First-principles data

SrMn₂Al₉ in P6/mmm by PET-OMat-S (machine-learned potential) (remark: doubtful: it relaxed to a cell whose proportions differ from the given one's by over 8%) => B0 65 GPa
BaTiO3 in I4/m by DFT (r2SCAN) => a-axis length 12.60 Å, lattice constant c 3.847 Å, density 5.073 g cm⁻³, average nearest-neighbor distance 1.978 Å [expt.: BaTiO3 (phase not stated): density 5.9 g/cm³ (described as isotropic)]
Ni₂HfGe₂ in I4/mmm by DFT (PBEsol) => calculated band gap 0.00 eV
CaRuPb₂O₆ in R-3, +4.5% strain along [1-100], no Poisson relaxation by DFT (PBEsol) => calculated band gap 0.00 eV
Nb3B4 in Immm by DFT (r2SCAN) => a-axis length 3.145 Å, b 3.302 Å, lattice constant c 14.10 Å, density 7.304 g cm⁻³, average nearest-neighbor distance 2.071 Å, minimum first-shell distance around B 1.811 Å [expt.: a = 3.137, b = 3.305, c = 14.82 Å (diffraction, on the paper's own axes), density 7.277 g/cm³ (X-ray density)]
K₂Li₂HfS₄ in C2/m, sheared by +1.12% between the [010] and [001] axes by GAM (remark: doubtful) => average electron effective mass 0.61 m0
C₆H₁₆CoN₁₀O₈ in P-1 by rVV10 => largest local spin magnetic moment μ_spin 2.602 μB
Nb₃VAu₂ in Pm by PET-OMAD-S (machine-learned potential) => volume 16.5 Å3/atom
As₂Se₃, 2D sheet by DFT-LDA => ionization potential (IP) 5.33 eV
Cs₂La₂TeSe₃ in P3m1, +1% biaxial strain parallel to (11-20) by GW (G₀W₀@HSE06) => calculated band gap 2.83 eV
Co₄CuAl₅ in R-3m, +1% biaxial strain parallel to (0001) by DFT (r2SCAN) => a-axis length 4.064 Å, lattice constant c 24.63 Å, density 6.139 g cm⁻³, average nearest-neighbor distance 2.431 Å, minimum first-shell distance around Co 2.417 Å, longest Co–neighbour distance in the first coordination sphere 2.886 Å
Sb8S9 in R-3m by SevenNet-l3i5+D3(BJ) (machine-learned potential) => formation energy from the elements -0.32 eV atom⁻¹